Computed values

chalcopyrite CuGaSe2, In_Ga, 1 in 8; DFT-PBEsol; cell length a 5.615 angstrom; lattice parameter c 11.17 angstrom; average nearest-neighbor distance at the 4-coordinate dopant site 2.586 angstrom; relative change in volume per atom 1.358 %
Cr3Ga in Pm-3n, Hg_Ga, 25% Hg; DFT-PBEsol; cell length a 4.599 angstrom; average nearest-neighbor distance at the 12-coordinate dopant site 2.646 angstrom; relative change in volume per atom 3.616 %
MgPd5P in P4/mmm; DFT (r2SCAN); cell length a 3.910 angstrom; lattice parameter c 6.913 angstrom
SnS2 in I4_1/amd, Se_S, 1 in 16; DFT-PBEsol; cell length a 7.348 angstrom; lattice parameter c 10.38 angstrom; average nearest-neighbor distance at the 3-coordinate dopant site 2.688 angstrom; relative change in volume per atom 0.907 %
InGaAl2N4 in P-42m; DFT-PBE; cell length a 4.599 angstrom; lattice parameter c 4.593 angstrom
ZrTi4N5 in I4/m, Mo_Ti, 1 in 16; DFT-PBEsol; cell length a 6.783 angstrom; lattice parameter c 4.293 angstrom; average nearest-neighbor distance at the 6-coordinate dopant site 2.185 angstrom; relative change in volume per atom 0.242 %
AlBN2 in P-4m2, Zn_Al, 1 in 8; DFT-PBE; cell length a 2.797 angstrom; lattice parameter c 4.207 angstrom; average nearest-neighbor distance at the 4-coordinate dopant site 1.950 angstrom; relative change in volume per atom 0.425 %
Ga5InN6 in R3, Zn_Ga (site 2 of 3), 20% Zn; DFT (r2SCAN); cell length a 5.617 angstrom; lattice parameter c 15.99 angstrom; average nearest-neighbor distance at the 4-coordinate dopant site 2.002 angstrom; relative change in volume per atom 0.587 %
GaBP2 in R3m; DFT-PBE; cell length a 3.546 angstrom; lattice parameter c 17.74 angstrom; density ρ 3.673 g/cc; average nearest-neighbour interatomic distance 2.084 angstrom; mean bond length at the B site for 4-fold coordination 2.094 angstrom
Mo5B2Si in Fmmm, P_B, 1 in 8; DFT-PBEsol; cell length a 8.605 angstrom; unit cell dimension b 8.512 angstrom; lattice parameter c 11.00 angstrom; average nearest-neighbor distance at the 9-coordinate dopant site 2.419 angstrom; relative change in volume per atom 1.598 %
Cu2GeSe3 in Cm, Bi_Ge, 1 in 5; DFT-PBE; cell length a 6.963 angstrom; unit cell dimension b 11.93 angstrom; lattice parameter c 4.088 angstrom; average nearest-neighbor distance at the 4-coordinate dopant site 2.815 angstrom; relative change in volume per atom 2.383 %
TaMoS4 in P-6m2, As_S (next to 3 Ta), 25% As; PBE+D3(BJ); cell length a 3.134 angstrom; lattice parameter c 12.70 angstrom; average nearest-neighbor distance at the 3-coordinate dopant site 2.782 angstrom; relative change in volume per atom -0.147 %
LaAgO2 in R-3m, Hf substituting for La, 1 in 7; DFT-PBE; cell length a 3.745 angstrom; lattice parameter c 18.82 angstrom; average nearest-neighbor distance at the 6-coordinate dopant site 2.127 angstrom; relative change in volume per atom -3.324 %
YScIn2N4 in Pmm2; DFT (r2SCAN); cell length a 3.332 angstrom; unit cell dimension b 4.723 angstrom; lattice parameter c 6.549 angstrom
chalcopyrite ZnGeP2, As_P, 1 in 16; DFT-PBEsol; cell length a 5.446 angstrom; lattice parameter c 10.72 angstrom; average nearest-neighbor distance at the 4-coordinate dopant site 2.416 angstrom; relative change in volume per atom 0.777 %
ZrTa4C5 in C2/m, Mo_Ta (site 2 of 2), 1 in 12; DFT (r2SCAN); cell length a 10.56 angstrom; unit cell dimension b 3.179 angstrom; lattice parameter c 7.804 angstrom; average nearest-neighbor distance at the 6-coordinate dopant site 2.272 angstrom; relative change in volume per atom -0.281 %
NaSmS2 in R-3m; DFT (LDA); cell length a 3.996 angstrom; lattice parameter c 19.13 angstrom; density ρ 4.473 g/cc; average nearest-neighbour interatomic distance 2.774 angstrom; separation of the closest pair of atoms 2.743 angstrom; vs experiment: a = 4.057, c = 19.99 Å (powder, diffraction)
Ge3C in P3m1; DFT-PBEsol; cell length a 3.588 angstrom; lattice parameter c 6.129 angstrom
Cr2VTe4 in C2/m; DFT-PBE; cell length a 13.99 angstrom; unit cell dimension b 4.012 angstrom; lattice parameter c 6.981 angstrom; density ρ 6.431 g/cc; average nearest-neighbour interatomic distance 2.748 angstrom; angle between the a and c axes of the conventional cell 118.7 deg
BaTiO3 in Amm2, Ni substituting for Ti, under +1% of biaxial strain in the (001) plane, 25% Ni; DFT (LDA); cell length a 3.974 angstrom; unit cell dimension b 5.661 angstrom; lattice parameter c 5.506 angstrom; average nearest-neighbor distance at the 6-coordinate dopant site 1.948 angstrom; relative change in volume per atom -1.680 %
Sn2Si7C in P1; DFT-PBEsol; cell length a 3.790 angstrom; unit cell dimension b 5.434 angstrom; lattice parameter c 10.20 angstrom
In2CTe in R3m; DFT-PBE; cell length a 4.000 angstrom; lattice parameter c 22.04 angstrom; density ρ 6.023 g/cc; average nearest-neighbour interatomic distance 2.388 angstrom; separation of the closest pair of atoms 2.196 angstrom
CdZnSiO4 in I212121; DFT-PBEsol; cell length a 6.704 angstrom; unit cell dimension b 7.035 angstrom; lattice parameter c 7.417 angstrom
delafossite LaCuO2 in R-3m, Zn_Cu, 12.5% Zn; DFT-PBE; cell length a 3.870 angstrom; lattice parameter c 17.10 angstrom; average nearest-neighbor distance at the 2-coordinate dopant site 1.874 angstrom; relative change in volume per atom 0.595 %